DFT results

PET-MAD-S 1.6 (machine-learned potential) run on tetragonal Ti₂Li₄SiGeO₁₀ in P4̄m2, +3.6% biaxial strain parallel to (001), zero out-of-plane strain finished: energy relative to the unstrained cell = 23.30 meV/atom, mean in-plane stress, positive in tension = 9.338 GPa
SevenNet-0 (machine-learned potential) run on orthorhombic TiPbO₂Se in Pmm2 finished: volume = 18.4 Å³/atom
DFT-LDA run on rhombohedral ScKSTe in R3m, +0.75% [112̄0] uniaxial strain finished: calculated smallest direct gap = 1.199 eV
GGA-PBEsol run on orthorhombic yttrium tantalate (YTaO₄) in Imm2 finished: volume = 21.7 Å³/atom; vs lab value: YTaO4 (P2/c): volume = 12.22 Å³/atom (diffraction)
GGA-PBEsol run on Hf2ZrWN4 in Cmmm finished: density of states within about 0.2 eV of the Fermi level = 0.335 states/eV per atom
r²SCAN run on rhombohedral AgLaO₂ in R3̄m finished: lowest optical phonon at the zone centre (negative if imaginary) = 84.82 cm⁻¹
GGA-PBEsol run on monoclinic Al₅NiTi₂ in P2, pressure: 8 GPa finished: volume = 14.1 Å³/atom
GGA-PBE run on Sr2CaHf3O9 in P4/mmm, at 4.5 GPa finished: mean electron effective mass = 0.47 m_e
GGA-PBEsol run on PbSnSeTe in R3m finished: volume = 29.7 Å³/atom
GGA-PBE run on monoclinic In₂Cu₃ScO₆ in C2/m, -1.5% [100] uniaxial strain finished: mean electron effective mass = 0.54 m_e
GGA-PBEsol run on InGaN2 in P3m1, +4.5% biaxial strain in the (0001) plane, other dimensions held (remark: doubtful: the gap is so narrow that the bands may be crossed or inverted) finished: calculated smallest direct gap = 0.042 eV; vs lab value: In0.5Ga0.5N (alloy, wurtzite, P63mc): band gap = 1.75 eV (film, 295 K, optical absorption)
PBE+U run on rhombohedral BiTiLa₂O₆ in R3, pressure: 4 GPa (remark: doubtful: so small a gap may close between the k-points) finished: calculated band gap = 0.10 eV